Q: What does RPBE give for IrCo3 [Cmmm]?
A: The average volume per atom is 12.3 Å^3/atom.

Task: estimate the rev-vdW-DF2 result for HfTaNb2N4 [P3m1].
Answer: electronic DOS in a window of about ±0.2 eV centered on the Fermi energy 0.266 states/eV per atom

Task: estimate the BLYP result for In2AlP2As [P3m1].
Answer: lowest optical phonon frequency at Γ (imaginary shown as negative) 46.73 cm⁻¹

Q: What does EAM (force field) give for NiCu [I4_1/amd] (+2.25% (001) biaxial strain, out-of-plane dimension fixed)?
A: The energy relative to the unstrained structure is 11.36 meV/atom and the mean in-plane stress σ∥ (positive = tensile) is 6.536 GPa.

Task: estimate the DFT (PBE) result for YAl2N3 [Cm].
Answer: computed Eg (direct) 2.499 eV

Measurements on TiS2 (P-3m1) find a volume of 19.14 Å³/atom (diffraction).
Q: What does PBE+D3(BJ) give for titanium(IV) sulfide [P-3m1]?
A: The average volume per atom is 17.9 Å^3/atom.

Task: estimate the DFT (PBE) result for rock-salt HfC [Fm-3m] (-3% biaxial strain in the (001) plane).
Answer: electronic DOS in a window of about ±0.2 eV centered on the Fermi energy 0.141 states/eV per atom, energy relative to the unstrained structure 46.04 meV/atom and mean in-plane stress σ∥ (positive = tensile) -20.48 GPa

Measurements on unstrained BaZrO3 (Pm-3m) find a volume of 14.73 Å³/atom (diffraction).
Q: What does DFT (PBE) give for cubic BZO (uniaxial [001] strain of +1.5%)?
A: The average volume per atom is 15.2 Å^3/atom.

Task: estimate the DFT (PBEsol) result for BiPd [Pm-3m].
Answer: E_form -0.22 eV per atom

Q: What does DFT-LDA give for MgMn6Sn6 [P6/mmm] (in the ferromagnetic phase)?
A: The computed energy band gap is 0.00 eV.

In experiments on unstrained SiC (4H, P63mc), the band gap is 3.23 eV (indirect).
Q: What does GW (G₀W₀@PBE) give for 4H-carborundum [P6_3mc] (+2% (11-20) biaxial strain, out-of-plane dimension fixed)?
A: The computed energy band gap is 2.86 eV.

Task: estimate the PBEsol+D3(BJ) result for cubic lanthanum aluminum oxide (+0.8% (001) biaxial strain).
Answer: average electron effective mass 0.50 m_0